{"formula": "alpha-lanthanum metaborate", "case": "ISPIN = 1", "lab value": "LaB3O6 (C2/c): volume 10.60 Å³/atom (diffraction)", "xc": "DFT-PBE", "atomic volume [Å^3/atom]": 10.8}
{"formula": "rhombohedral samarium orthoaluminate", "lab value": "SmAlO3 (perovskite, Pnma): density 7.161 g/cm³ (from unit-cell volume)", "xc": "DFT-PBE", "mass density [g cm⁻³]": 7.01, "energy above the convex hull of competing phases [meV atom⁻¹]": 6}
{"formula": "Mn2BiSb", "sg": "P-3m1, No. 164", "xc": "DFT (r2SCAN)", "magnetic moment per atom [Bohr magnetons per atom]": 1.91}
{"formula": "Mg4CdTe5", "sg": "I-4", "xc": "HSEsol", "theoretical band-gap energy [eV]": 2.89}
{"formula": "MnFe3N4", "sg": "I-42m", "xc": "DFT (r2SCAN)", "atomic volume [Å^3/atom]": 10.9}
{"formula": "ZrTiCr4", "sg": "P63mc", "xc": "DFT (r2SCAN)", "site magnetic moment (max.) [μB]": 0.94, "saturation magnetization [T]": 0.00, "magnitude of the spin polarisation P at the Fermi energy [%]": 0.0, "energy change from FM to the most stable non-FM ordering [meV per magnetic atom]": -3}
{"formula": "LiFeF6", "sg": "R-3, No. 148", "xc": "DFT-PBE", "mass density [g cm⁻³]": 2.86, "energy above the convex hull of competing phases [meV atom⁻¹]": -133, "atomization energy per atom [eV/atom]": 3.81}
{"formula": "SnNb3S6", "sg": "P-3m1, No. 164", "xc": "DFT (r2SCAN)", "atomic volume [Å^3/atom]": 20.8}